When the cesium thallium bromide Cs₄TlBr₅ (C2/m, monoclinic) is calculated with r2SCAN+rVV10, the density is 5.09 g/cm³, the energy above competing phases is 13 meV/atom and the cohesive energy is 3.11 eV/atom.
When Pb3(PF6)F5 (P1) is calculated with LDA, the volume is 13 Å³ per atom.
When Be2BPS6 (C2) is calculated with HSEsol, the calculated least direct gap is 2.56 eV and the density is 2.63 g/cm³.
We ran r2SCAN on Ta3Ni2C3 (P4/nmm) and found that its energy above competing phases is -2 meV/atom.
When cubic CsFeO₂ is calculated with PBE, the density is 4.72 g/cm³, the energy above competing phases is 20 meV/atom and the cohesive energy is 4.45 eV/atom.
When the lutetium osmium silicide LuOs₂Si₂ (I4/mmm, tetragonal) is calculated with PBE, the formation energy is -0.7 eV per atom.
When the tantalum manganese iron arsenide Ta₃Mn₂Fe₂As (P4mm, tetragonal) is calculated with r2SCAN, the net magnetic moment is 0.2 μB per atom.
We ran r2SCAN on strontium calcium orthosilicate (Pnma, orthorhombic) and found that its density is 3.49 g/cm³, its energy above competing phases is 7 meV/atom and its cohesive energy is 6.15 eV/atom. In the lab, SrCaSiO4 (α'L, Pna21) shows a density of 3.946 g/cm³ (X-ray density).
When Cs₂MgSn₄ intermetallic (F4̄3m, cubic) is calculated with r2SCAN, the net magnetic moment is 0.0 μB per atom.
When Mg₅PbBi₂ intermetallic (R3̄m, rhombohedral) is calculated with r2SCAN, the formation energy is -0.3 eV per atom.
When Cs₃Ge₂Cl₉ (P3m1, trigonal) is calculated with HSE06, the calculated least direct gap is 2.50 eV.
When S8I (P-1) is calculated with r2SCAN+D4, the volume is 29 Å³ per atom.
When the copper beryllium iodide Cu₃BeI₅ (P1, triclinic) is calculated with r2SCAN+rVV10, the formation energy is -0.3 eV per atom.
We ran r2SCAN+rVV10 on CaSiO(OH)₃Cl (P1, triclinic) and found that its volume is 12 Å³ per atom.
We ran PBE on BaRhPF (P4/nmm, tetragonal) and found that its volume is 20 Å³ per atom.
When the silver mercury sulfide Ag₂HgS₂ (P2₁/c, monoclinic) is calculated with r2SCAN, the volume is 24 Å³ per atom. Measurements on it find a volume of 20.34 Å³/atom (diffraction).
When ThSeS (P2₁/m, monoclinic) is calculated with r2SCAN+rVV10, the bulk modulus is 101 GPa.
We ran r2SCAN on BP₃ (R3̄m, rhombohedral) and found that its net magnetic moment is 0.0 μB per atom.
When the molybdenum iridium silicide MoIrSi (Pnma, orthorhombic) is calculated with r2SCAN, the volume is 14 Å³ per atom.
We ran r2SCAN+D4 on phosphoryl trifluoride (P3̄m1, trigonal) and found that its net magnetic moment is 0.0 μB per atom.
When rock-salt MnO (Fm-3m) (start: HSE06) is calculated with spin-polarised G0W0 from HSE06 (with PBEsol+U's spin-orbit coupling added), the band gap by G0W0 from HSE06 with spin-orbit coupling is 3.72 eV, the splitting of the conduction edge between the spins by G0W0 from HSE06 with spin-orbit coupling is 0.00 eV and the margin from the conduction edge up to the lowest empty d level by G0W0 from HSE06 with spin-orbit coupling is 2.02 eV.
We ran r2SCAN on CsLiCd3O4 (C2/m) and found that its electronic permittivity by r2SCAN is 4.57.
We ran PBE on α-sodium vanadium trioxide and found that its density is 2.73 g/cm³, its energy above competing phases is -75 meV/atom and its cohesive energy is 5.50 eV/atom. As measured, it has a density of 2.91 g/cm³ (α, monoclinic, single crystal, directly measured).
We ran r2SCAN+rVV10 on FeBr2·2H2O (C2/m) and found that its net magnetic moment is 0.0 μB per atom.
We ran r2SCAN on the gadolinium bismuth fluoride GdBiF₆ (P2₁/m, monoclinic) and found that its net magnetic moment is 0.9 μB per atom.
We ran r2SCAN on the strontium magnesium zinc nitride SrMgZnN₂ (P3m1, trigonal) and found that its density is 4.94 g/cm³ and its cohesive energy is 3.59 eV/atom.
We ran r2SCAN+U on calcium chromate(VI) (I4₁/amd, tetragonal) and found that its formation energy is -2.5 eV per atom. When it is measured, the formation enthalpy is -2.3822 eV/atom (single crystal, 298 K).
When InAlTe3 (Cc) is calculated with HSE06, the calculated least direct gap is 1.74 eV.
When SrCa₂Bi₂ intermetallic (Cmc2₁, orthorhombic) is calculated with r2SCANh, the net magnetic moment is 0.0 μB per atom.
We ran PBE on Ce₂Ir₆Zn₁₁ intermetallic (R3̄m, rhombohedral) and found that its largest atomic moment is 0.43 μB, its magnetisation is 0.03 T, its size of the spin polarisation at Fermi level is 33 % and its lead of parallel spins over the best other order is 1 meV per magnetic atom.
When Ba₃LaBi₂ intermetallic (P4/mmm, tetragonal) is calculated with PBE, the density is 6.26 g/cm³, the energy above competing phases is 39 meV/atom, the cohesive energy is 3.27 eV/atom and the states at Fermi level is 0.91 per eV per atom.
We ran r2SCAN+rVV10 on α-palladium dichloride (Pnnm, orthorhombic) and found that its calculated band gap is 1.0 eV.